DFT results

crystal, space group, system, theory, result, measured
AlAs3Ga3Sb, #160, -, r²SCAN, cell parameter a 4.093 Å; lattice constant c 40.19 Å; density 4.980 g/cm³; mean NN distance 2.475 Å, -
SZr2, #194, -, r²SCAN, cell parameter a 3.447 Å; lattice constant c 11.92 Å; density 5.808 g/cm³; mean NN distance 2.653 Å; shortest Zr–neighbor distance in the first coordination shell 2.653 Å; longest Zr–X distance (X = first-shell neighbor) 2.653 Å, -
Lu2O2Te, P-3m1, -, HSE, cell parameter a 3.824 Å; lattice constant c 7.086 Å; density 9.428 g/cm³; mean NN distance 2.394 Å; shortest Lu–neighbor distance in the first coordination shell 2.218 Å; longest Lu–X distance (X = first-shell neighbor) 2.271 Å, -
AlNbO4, F-43m, -, r²SCAN, cell parameter a 8.273 Å; density 2.157 g/cm³; mean NN distance 1.762 Å, -
monocalcium aluminate, #11, -1.2% uniaxial strain along [100], r²SCAN, cell parameter a 5.493 Å; b lattice parameter 3.776 Å; lattice constant c 7.050 Å; density 3.660 g/cm³; mean NN distance 1.937 Å; shortest O–neighbor distance in the first coordination shell 1.867 Å, "CaAl2O4 (P21/m): a = 5.556, b = 3.763, c = 7.056 Å (on the paper's own axes); unstrained CaAl2O4 (orthorhombic): density 2.98 g/cm³ (single crystal)"
CsNaP2Zn2, #164, -, r²SCAN, cell parameter a 4.050 Å; lattice constant c 10.06 Å; density 4.049 g/cm³; mean NN distance 2.701 Å, -
AlAs3BIn, #8, -, r²SCAN, cell parameter a 12.95 Å; b lattice parameter 3.846 Å; lattice constant c 5.631 Å; density 4.959 g/cm³; mean NN distance 2.251 Å; interaxial angle β in the conventional cell 115.7 deg, -
MoTi3, #74, -, r²SCAN, cell parameter a 6.489 Å; b lattice parameter 6.598 Å; lattice constant c 6.163 Å; density 6.030 g/cm³; mean NN distance 2.721 Å, -
Ge2MoSi4Ti2, #21, -, r²SCAN, cell parameter a 4.754 Å; b lattice parameter 8.267 Å; lattice constant c 6.547 Å; density 5.799 g/cm³; mean NN distance 2.547 Å, -
titanium monoselenide, #194, +1% uniaxial strain along [0001], GGA-PBEsol, cell parameter a 3.346 Å; lattice constant c 6.828 Å; density 6.362 g/cm³; mean NN distance 2.578 Å; shortest Se–neighbor distance in the first coordination shell 2.578 Å; longest Se–X distance (X = first-shell neighbor) 2.578 Å, "unstrained TiSe (NiAs type, P63/mmc): a = 3.572, c = 6.205 Å (298 K)"
AlBAs2, R3m, +1% biaxial strain in the (0001) plane, GGA-PBEsol, cell parameter a 3.714 Å; lattice constant c 18.55 Å; density 4.219 g/cm³; mean NN distance 2.187 Å; shortest Al–neighbor distance in the first coordination shell 2.367 Å; longest Al–X distance (X = first-shell neighbor) 2.466 Å, -
Mg4O7Zn3, #139, -, r²SCAN, cell parameter a 2.990 Å; lattice constant c 29.69 Å; density 5.071 g/cm³; mean NN distance 2.098 Å, -
MgSSeZn, #1, +1.2% biaxial strain in the (001) plane, r²SCAN, cell parameter a 3.894 Å; b lattice parameter 6.307 Å; lattice constant c 7.551 Å; density 3.698 g/cm³; mean NN distance 2.412 Å; shortest S–neighbor distance in the first coordination shell 2.319 Å, -
Ag2Au3, #12, at 4 GPa, r²SCAN, cell parameter a 9.540 Å; b lattice parameter 2.883 Å; lattice constant c 7.062 Å; density 15.82 g/cm³; mean NN distance 2.871 Å; shortest Ag–neighbor distance in the first coordination shell 2.870 Å, -
hafnium tungstate, #164, -, HSE06+D3, cell parameter a 5.844 Å; lattice constant c 6.191 Å; density 6.115 g/cm³; mean NN distance 1.790 Å, -
MnTe4Ti, #164, -, r2SCAN+rVV10, cell parameter a 3.833 Å; lattice constant c 12.78 Å; density 6.261 g/cm³; mean NN distance 2.732 Å; shortest Te–neighbor distance in the first coordination shell 2.691 Å; longest Te–X distance (X = first-shell neighbor) 2.774 Å, -
GaAl4As5, Cm, -, r²SCAN, cell parameter a 13.31 Å; b lattice parameter 4.017 Å; lattice constant c 9.830 Å; density 4.011 g/cm³; mean NN distance 2.457 Å; interaxial angle β in the conventional cell 119.5 deg, -
Al2Co3V, #123, -2.4% uniaxial strain along [001], GGA-PBEsol, cell parameter a 2.849 Å; lattice constant c 8.414 Å; density 6.848 g/cm³; mean NN distance 2.437 Å; shortest Co–neighbor distance in the first coordination shell 2.429 Å; longest Co–X distance (X = first-shell neighbor) 2.850 Å, -
Be3SeTe5Zn3, #156, -, r²SCAN, cell parameter a 4.099 Å; lattice constant c 20.32 Å; density 5.282 g/cm³; mean NN distance 2.462 Å, -
CuNbO3, C2/m, +2% biaxial strain in the (001) plane, HSE, cell parameter a 9.754 Å; b lattice parameter 8.720 Å; lattice constant c 6.826 Å; density 4.682 g/cm³; mean NN distance 1.840 Å; shortest Nb–neighbor distance in the first coordination shell 1.770 Å, "CuNbO3 (C2/m): a = 9.499, b = 8.439, c = 6.768 Å (powder X-ray diffraction, on the paper's own axes)"
PtSe8Zr3, #164, at 1.5 GPa, r2SCAN+D3(BJ), cell parameter a 3.738 Å; lattice constant c 23.25 Å; density 6.497 g/cm³; mean NN distance 2.634 Å; shortest Pt–neighbor distance in the first coordination shell 2.510 Å; longest Pt–X distance (X = first-shell neighbor) 2.510 Å, -
Br3ClGe2Y4, #8, -, r2SCAN+D3(BJ), cell parameter a 20.65 Å; b lattice parameter 4.106 Å; lattice constant c 7.105 Å; density 4.555 g/cm³; mean NN distance 2.869 Å; interaxial angle β in the conventional cell 110.1 deg, -
paramontroseite vanadium dioxide, #62, -, r²SCAN, cell parameter a 9.285 Å; b lattice parameter 2.835 Å; lattice constant c 4.808 Å; density 4.353 g/cm³; mean NN distance 1.845 Å; shortest O–neighbor distance in the first coordination shell 1.835 Å, "a = 9.39, b = 2.93, c = 4.89 Å (diffraction, on the paper's own axes), density 4 g/cm³ (paramontroseite, orthorhombic)"
Ag2As3CuSr3, #155, -, r²SCAN, cell parameter a 7.617 Å; lattice constant c 13.10 Å; density 5.805 g/cm³; mean NN distance 2.744 Å; shortest Ag–neighbor distance in the first coordination shell 2.608 Å; longest Ag–X distance (X = first-shell neighbor) 2.608 Å, -
MgO2, Pa-3, -, r²SCAN, cell parameter a 4.834 Å; density 3.310 g/cm³; mean NN distance 1.685 Å; shortest Mg–neighbor distance in the first coordination shell 2.078 Å; longest Mg–X distance (X = first-shell neighbor) 2.078 Å, "density 3.3 g/cm³; MgO2 (Pa-3): a = 4.839 Å (nanostructure, powder XRD matched to a JCPDF card)"
Co2MgMn, #123, -, r²SCAN, cell parameter a 2.863 Å; lattice constant c 6.098 Å; density 6.548 g/cm³; mean NN distance 2.476 Å; shortest Co–neighbor distance in the first coordination shell 2.412 Å; longest Co–X distance (X = first-shell neighbor) 2.863 Å, -
lithium iodide, #164, -1% uniaxial strain along [1-100], HSE06+D3, cell parameter a 4.581 Å; lattice constant c 7.077 Å; density 3.428 g/cm³; mean NN distance 2.729 Å; shortest I–neighbor distance in the first coordination shell 2.729 Å; longest I–X distance (X = first-shell neighbor) 2.814 Å, "unstrained LiI (B1, Fm-3m): density 4.06 g/cm³"
HfRu2Y, #123, -, r²SCAN, cell parameter a 3.288 Å; lattice constant c 6.702 Å; density 10.76 g/cm³; mean NN distance 2.828 Å; mean nearest-neighbour (NN) distance of ruthenium for a coordination number of 13 3.013 Å, -
F8MgY2, #12, -1.5% uniaxial strain along [010], r²SCAN, cell parameter a 9.396 Å; b lattice parameter 6.909 Å; lattice constant c 4.573 Å; density 4.176 g/cm³; mean NN distance 2.041 Å; shortest Mg–neighbor distance in the first coordination shell 1.897 Å, -
CuHg, #166, -, r²SCAN, cell parameter a 4.503 Å; lattice constant c 5.517 Å; density 13.59 g/cm³; mean NN distance 2.757 Å; mean nearest-neighbour (NN) distance of mercury for a coordination number of 8 2.758 Å, -
AlN2Sc, #123, at 3 GPa, HSE, cell parameter a 3.031 Å; lattice constant c 4.294 Å; density 4.207 g/cm³; mean NN distance 2.143 Å; shortest Sc–neighbor distance in the first coordination shell 2.143 Å; longest Sc–X distance (X = first-shell neighbor) 2.147 Å, -
θ-Al2O3, C2/m, -1% uniaxial strain along [010], r²SCAN, cell parameter a 11.86 Å; b lattice parameter 2.880 Å; lattice constant c 5.619 Å; density 3.636 g/cm³; mean NN distance 1.783 Å; shortest Al–neighbor distance in the first coordination shell 1.750 Å, "Al2O3 (C2/m): a = 11.86, c = 5.63 Å (powder, X-ray diffraction, on the paper's own axes); unstrained Al2O3 (θ, C2/m): density 3.69 g/cm³"